At the SCAN+rVV10 level, HfAu2 (space group I4/mmm) (cell parameters taken from TiAu2) shows an electronic DOS in a window of about ±0.2 eV centered on the Fermi energy of 0.376 states/eV per atom and a mean Fermi velocity ⟨vF⟩ of 3.476 10⁵ m/s.

According to PET-OMAD-S (machine-learned potential), KNaIn2I2Br2 (space group P2/m) (remark: doubtful: the cell and its end members may not have kept one structure) has a ΔE_mix vs. P2/m KNaIn2I4 and P2/m KNaIn2Br4 of 7.756 meV/atom.

According to r²SCAN, ordered Zn0.5Hg0.5Se (space group Cm) (+1% uniaxial deformation along [001]) has an energy relative to the unstrained structure of 0.446 meV/atom and a uniaxial stress σ (positive in tension) of 0.553 GPa.

According to PET-OMat-S+D3(BJ) (machine-learned potential), CsK2Ag3Sb2 (space group R-3m) has a Hill shear modulus of 11.21 GPa, a VRH-averaged elastic modulus E of 28.41 GPa, a stiffness matrix element C11 of 34.44 GPa, a stiffness matrix element C12 of 12.95 GPa, a stiffness matrix element C13 of 13.49 GPa and a stiffness matrix element C33 of 34.03 GPa.

At the r²SCAN level, Hf5Pt3 (space group P-4m2) (+2% uniaxial deformation along [001]) shows a lattice constant a of 5.278 Å, a unit cell dimension c of 5.383 Å, a crystallographic density Dx of 16.36 g/cm^3, an average distance from each atom to its closest neighbor of 2.709 Å, a minimum first-shell distance around Hf of 2.628 Å and a longest Hf–neighbour distance in the first coordination sphere of 3.400 Å.

At the r²SCAN level, Fr2Cs6Te3Se (space group Fmm2) (remark: without LO-TO splitting) shows a highest-frequency Γ mode without LO–TO splitting of 86 cm-1.

At the GGA-PBEsol level, CaMg2WO6 (space group R3) shows a static dielectric constant ε0 of 15.3.

At the GGA-PBEsol level, Hf2Zr2CN3 (space group P3m1) shows a cell volume per atom of 11.8 Å³ per atom.

At the r²SCAN+D3(BJ) level, FrScTe2 (space group P63/mmc) shows a calculated smallest valence-to-conduction band gap at the same k-point of 1.539 eV.

According to LDA, ZrTaAlC (space group P63mc) has an E_f of -0.66 eV/atom.

At the PET-OMat-S (machine-learned potential) level, TiNiSb (space group P63mc) (remark: without LO-TO splitting) shows a highest-frequency Γ mode without LO–TO splitting of 235 cm-1.

At the LDA level, MnNiO2 (space group Cmmm) shows a calculated VBM–CBM gap of 0.00 eV.

According to rev-vdW-DF2, As5P3 (space group P3m1) (+2% uniaxial deformation along [11-20]) has an electronic DOS in a window of about ±0.2 eV centered on the Fermi energy of 0.155 states/eV per atom.

At the r²SCAN level, SrCu2O2 (space group I41/amd) (biaxial ε∥ = +0.5%, (001) plane) shows an out-of-plane strain ε⊥ for the (001) orientation of -0.329 %.

According to r²SCAN+SOC, Ti3Mo (space group P4/nmm) (remark: doubtful) has an electronic DOS in a window of about ±0.2 eV centered on the Fermi energy of 1.726 states/eV per atom.

At the GGA-PBEsol level, Zn4SSe2Te (space group P-4m2) shows a lowest Γ-point phonon frequency excluding acoustic modes (imaginary reported as negative) of 54.55 cm-1.

According to PBEsol on HSE06 bands + spin-orbit coupling, GaAlB2N4 (space group R3m) has an isotropic average of the electron mobility at room temperature of 214.0 cm²/(V s), a μe in the basal plane at room temperature of 184.0 cm²/(V s), a c-axis electron mobility at room temperature of 273.9 cm²/(V s), an average electron mobility in the strained plane at room temperature of 184.0 cm²/(V s), an electron mobility μ⊥ (perpendicular to the strained plane, T = 300 K) of 273.9 cm²/(V s) and an isotropically averaged hole mobility (T = 300 K) of 28.78 cm²/(V s).

At the r²SCAN level, Zr4AlGe (space group I422) shows an electronic DOS in a window of about ±0.2 eV centered on the Fermi energy of 0.689 states/eV per atom.

According to B1WC, KSbS2 (space group C2/c) (+1.5% strain along [010], no Poisson relaxation) has a calculated VBM–CBM gap of 2.44 eV. When unstrained KSbS2 (C2/c) is measured, the band gap is 1.67 eV (polycrystal, 300 K, database entry flagged as not calculated).

At the PET-MAD-S 1.6 (machine-learned potential) level, Ta2TiMoP4 (space group P3m1) (remark: without LO-TO splitting) shows a highest-frequency Γ mode without LO–TO splitting of 409 cm-1.

At the LDA level, RuPtGa2 (space group Fm-3m) shows an electronic DOS in a window of about ±0.2 eV centered on the Fermi energy of 0.396 states/eV per atom.

According to GGA-PBEsol, ZrGeO4 (space group I41/amd) has a lowest Γ-point phonon frequency excluding acoustic modes (imaginary reported as negative) of 99.10 cm-1, a mean high-frequency relative permittivity of 4.541, a directionally averaged lattice thermal conductivity κL at room temperature of 13.53 W/(m K), an in-plane (⊥ c) lattice thermal conductivity at room temperature of 12.61 W/(m K), a c-axis lattice thermal conductivity at room temperature of 15.36 W/(m K) and a directionally averaged lattice thermal conductivity at room temperature without isotope scattering of 13.74 W/(m K).

According to SG4, Ga2Al2P3Sb (space group C2) has a compression modulus of 77 GPa.

According to GGA-PBEsol, In3GaP2Sb2 (space group Pmm2) has a lowest Γ-point phonon frequency excluding acoustic modes (imaginary reported as negative) of 31.85 cm-1.